formula & space group & case & method & remark & result & observed \\
\hline
TiIr3SiGe & P-6m2 & - & MACE-MPA-0 (machine-learned potential) & - & minimum optical phonon frequency ω_min at the Γ point (imaginary modes negative) -157.8 1/cm & - \\
Ni5CuSb2 & R-3m & - & PET-OMat-S (machine-learned potential) & without LO-TO splitting & highest-frequency Γ mode without LO–TO splitting 218 1/cm & - \\
BaSrBi4O12 & C2/m & ε_biax = -0.8% in the (001) plane & DFT (r2SCAN) & doubtful & directional harmonic mean hole mass ⟨1/mh*⟩⁻¹ 4.252 m_e & - \\
C6F4I2 & P2_1/c & pressure: 1.5 GPa & HSE06+D3 & - & length of lattice vector a 7.793 Å; lattice constant b 5.868 Å; c-axis length 8.747 Å; ρ_calc 3.385 g/cm³; average nearest-neighbor distance ⟨dNN⟩ 1.464 Å; minimum first-shell distance around C 1.335 Å & C6F4I2 (P21/c): a = 6.219, b = 11.617, c = 5.788 Å (180 K, X-ray diffraction, on the paper's own axes) \\
MnIrZn4 & C2/m & - & hybrid DFT (HSE06) & - & average DOS within approximately ±0.4 eV of the Fermi level 0.168 states/eV per atom; largest on-site spin moment 4.301 Bohr magnetons & - \\
SrRuO3 (SRO) & Pnma & [100]–[010] shear strain: +1.5% & TM & - & average DOS within approximately ±0.4 eV of the Fermi level 0.859 states/eV per atom & - \\
Y4InGaN2 & P-6m2 & - & DFT-PBEsol & - & ρ_calc 5.915 g/cm³; average nearest-neighbor distance ⟨dNN⟩ 2.599 Å; length of lattice vector a 3.480 Å; c-axis length 15.21 Å; mean Y-site bond distance (CN = 3) 2.409 Å & - \\
XeF2 (xenon difluoride) & I4/mmm & - & rVV10 & - & atomic volume 20.6 Å^3/atom & - \\
Sr4Sc2C & I4_1/amd & pressure: 1.5 GPa & DFT (r2SCAN) & - & average DOS within approximately ±0.4 eV of the Fermi level 1.843 states/eV per atom & - \\
Sc2GeSe4 & P1 & P1 ordering, 61% unlike pairs & DFT-PBEsol & - & formation energy from the elements -1.26 eV per atom & - \\
Te3As4 & R-3m & - & rev-vdW-DF2 & - & atomic volume 26.1 Å^3/atom & - \\
Cu3GeO4 & I-42m & - & RPA@r²SCAN & - & formation energy from the elements -1.00 eV per atom & - \\
Pd4Cu3Sn2 & C2/m & ε_biax = +1% in the (100) plane & r²SCAN+D3(BJ)-ATM & - & atomic volume 15.0 Å^3/atom & - \\
Ta2Zn & Fmmm & +2% axial strain in the [010] direction & WC & - & average DOS within approximately ±0.2 eV of the Fermi level 0.797 states/eV per atom; mean magnitude of the group velocity on the Fermi surface 4.434 10⁵ m/s & - \\
PbSn4Se5 & C2/m & ε_biax = +2.4% in the (001) plane & GAM & - & strain energy 8.028 meV per atom; mean in-plane stress (negative in compression) 1.706 GPa & - \\
RbMnCl3 (rubidium manganese trichloride) & Pm-3m & - & HSE06+BSE & - & Eb (lowest direct exciton) 1.075 eV; spectral position of the lowest-energy bright exciton 4.497 eV; refractive index at 589 nm including excitonic effects 1.803 & RbMnCl3 (hexagonal, P63/mmc): refractive index 1.6879 (at 629 nm, in the basal plane) \\
TiNi4Ga3 & I4/mmm & - & AM05 & - & average DOS within approximately ±0.2 eV of the Fermi level 0.383 states/eV per atom & - \\
Ti6Ga2S & Fm-3m & - & hybrid DFT (HSE06) & - & Voigt–Reuss–Hill shear modulus 60.62 GPa; Young's modulus (Voigt–Reuss–Hill average) 157.0 GPa; elastic stiffness c11 193.1 GPa; elastic stiffness c12 94.51 GPa; elastic stiffness c44 69.58 GPa; polycrystalline Poisson's ratio ν (Hill average) 0.295 & - \\
Mn5Ni & Amm2 & - & DFT-PBEsol & - & average DOS within approximately ±0.2 eV of the Fermi level 1.292 states/eV per atom & - \\
GdOH & R-3m & - & DFT-PBEsol & - & elastic stiffness c44 53.92 GPa; largest on-site spin moment 6.776 Bohr magnetons; polycrystalline Poisson's ratio ν (Hill average) 0.278; vL (polycrystal) 5.013 km s⁻¹; aggregate shear-wave velocity VS 2.779 km s⁻¹; θD from the mean sound velocity 392.4 K & - \\
Ga2TaSbO8 & Cmmm & - & MACE-MPA-0 (machine-learned potential) & - & formation energy from the elements -2.15 eV per atom & - \\
perovskite rubidium calcium hydride & - & ε_biax = +0.8% in the (001) plane & hybrid DFT (HSE06) & - & atomic volume 18.8 Å^3/atom & unstrained RbCaH3 (Pm-3m): volume 18.80 Å³/atom (diffraction) \\
Sr3As2 (strontium arsenide) & Immm & - & DFT (r2SCAN) & - & directional harmonic mean hole mass ⟨1/mh*⟩⁻¹ 0.749 m_e; Voigt–Reuss–Hill shear modulus 12.04 GPa; Young's modulus (Voigt–Reuss–Hill average) 31.54 GPa; structural energy difference relative to the P-3m1 form 80.56 meV per atom; polycrystalline Poisson's ratio ν (Hill average) 0.309 & - \\
CrVNbN3 & I4mm & - & DFT-PBEsol & doubtful & minimum optical phonon frequency ω_min at the Γ point (imaginary modes negative) -35.38 1/cm & - \\